DFT results

When ordered Zr0.75Ti0.25Se0.5Te1.5 [P2/m, no. 10] is calculated with rVV10, the theoretical electronic band gap is 0.00 eV.
We ran HSE06 hybrid DFT on NaLiZrF6 [P312] and found that its theoretical electronic band gap is 9.18 eV.
We ran WC on InScLaMg [F-43m, no. 216] and found that its theoretical electronic band gap is 0.00 eV.
When BiCu3S2Te2 [Cmm2, no. 35] is calculated with DFT (PBEsol), the theoretical electronic band gap is 0.00 eV.
We ran HSEsol on Ti2Hf2P [P-3m1, no. 164] and found that its theoretical electronic band gap is 0.00 eV.
We ran DSH on CdNaPO4 [I-4, no. 82] and found that its theoretical electronic band gap is 7.63 eV.
When ZrInAgSe3 [P2_1/m, no. 11] is calculated with HSE06 hybrid DFT, the theoretical electronic band gap is 1.05 eV.
We ran optB88-vdW on ordered Hf0.5Zr0.5TaGe [I4mm, no. 107] and found that its theoretical electronic band gap is 0.00 eV.
When Hf2ScKO6 [Imm2, no. 44] is calculated with DD-r²SCANH, the theoretical electronic band gap is 6.55 eV.
When tungstenite (WS2) [P6_3/mmc, no. 194] is calculated with GW (G0W0@PBEsol), the theoretical electronic band gap is 1.44 eV. In experiments on it, the band gap is 1.35 eV (2H).
When Sn2PdTi6 [P-62m, no. 189] is calculated with DFT (PBEsol), the theoretical electronic band gap is 0.00 eV.
We ran HISS on orthorhombic PbCsBr3 [Pnma, no. 62] (-0.8% uniaxial strain along [001]) and found that its theoretical electronic band gap is 3.99 eV.